Simulation summary

Within r2SCAN+rVV10, LiSrB₃S₆ (Cc) is found to have a computed band gap of 3.20 eV.

Within HSE06 hybrid DFT, the calcium magnesium arsenide CaMg₂As₂ (P3̄m1) is found to have a Young's modulus of 95 GPa, a shear modulus of 39 GPa, a bulk modulus of 54 GPa and a universal index of elastic anisotropy of 0.040.

LiMgN (Pnma) was studied in diffusion Monte Carlo on cohesion (with LDA's fixed nodes, against r2SCAN), where its correction by diffusion Monte Carlo to the cohesive energy equals -0.05 eV per atom.

BiSc6S4 (Cmcm) was studied in r2SCAN meta-GGA, where its density equals 4.65 g/cm³, its energy above competing phases equals 18 meV/atom, its cohesive energy equals 5.17 eV/atom and its states at Fermi level equals 0.52 per eV per atom.

Ni₂SiO₄ (Fd3̄m) was studied in spin-polarised G0W0 from HSE06, where its margin from the conduction edge up to the lowest empty d level by G0W0 from HSE06 equals 0.02 eV.

LiTaO2 (R3m) was studied in DD-RSH-CAM with spin-orbit coupling, where its computed excess of the least direct gap over the band gap by DD-RSH-CAM equals 0.00 eV.

the intermetallic Mn₂Co₃Al (011̄2) surface (P3̄m1) was studied in r2SCAN meta-GGA, where its surface energy equals 2.33 J/m².

Within r2SCAN+rVV10, GeTe (Pnma) is found to have a bulk modulus of 25 GPa. In experiments on GeTe (R3m), the bulk modulus is 36.7 GPa (resonant ultrasound spectroscopy at room temperature).

Within r2SCAN+U, the zinc nickel oxide ZnNi₄O₈ (R3̄m) is found to have an energy of formation of -0.95 eV per atom.

Within r2SCAN meta-GGA, the radium hafnium oxide RaHfO₃ (Pm3̄m) is found to have a shear modulus of 108 GPa and a Young's modulus of 267 GPa.

intermetallic HfFe₆Ga₆ (Immm) (u: 5.6, double counting: fixed, bands: pbesol, kelvin: 600) was studied in PBEsol+DMFT at 600 K with U = 5.6 eV and a fixed double counting, paramagnetic, where its paramagnet's gap by DMFT equals 0.0 eV, its mass enhancement by DMFT equals 3.55, its electronic heat capacity coefficient γ by DMFT, per formula unit equals 251.7 mJ/(mol K²), its paramagnet's largest lasting local moment along one axis by DMFT equals 1.44 μB and its largest instantaneous local moment along one axis by DMFT equals 2.16 μB.

the iron aluminum germanide Fe₄AlGe (P3m1) was studied in r2SCAN meta-GGA, where its density equals 7.28 g/cm³, its energy above competing phases equals 100 meV/atom, its cohesive energy equals 4.40 eV/atom and its states at Fermi level equals 0.84 per eV per atom.